Simulation summary

A two-dimensional structure of Sc₂Ge₂S₅ (space group P-3m1) (2-layer stack) was studied in LDA, where its conduction band minimum below the vacuum level equals 5.34 eV. Within LDA, a two-dimensional structure of SnTiSe₂Te₂ (space group Pm) (2-layer stack) (remark: doubtful) is found to have a WF of 5.63 eV. In the lab, GaS (P63/mmc) shows an ionisation energy of 6.5 eV (ultraviolet photoemission in ultrahigh vacuum). Within r²SCAN+D4, a sheet of GaS (space group R-3m) (1 layer) is found to have an IP of 6.50 eV. Within GGA-PBE, the disilicon carbide(001) surface (space group Fd-3m) (10.1 Å thick film) is found to have a WF of 3.99 eV.